First-principles data

Crystal; Space group; Case; Method; Remark; Result; experiment
niobium monoxide (NbO); Pm-3m; pressurized to 5 GPa; HSE03; -; calculated band gap Eg 0.00 eV; NbO (Pm-3m) at ambient pressure: band gap = 0 eV (a metal, no gap)
AuCl6Cu; R-3; -; GGA-PBEsol; -; "isotropic shear modulus μ (Hill approximation) 14.13 GPa; E_VRH 35.84 GPa; elastic stiffness c11 37.64 GPa; elastic stiffness c12 9.38 GPa; elastic stiffness c13 24.88 GPa; elastic stiffness c33 59.55 GPa"; -
ordered Mo0.5W1.5O3; R3; -; LDA; doubtful: it includes the strain energy of another functional's geometry; E_f -2.03 eV/atom; -
Ca3Zn; P-6m2; -; BEEF-vdW; -; V/N 36.6 Å^3/atom; -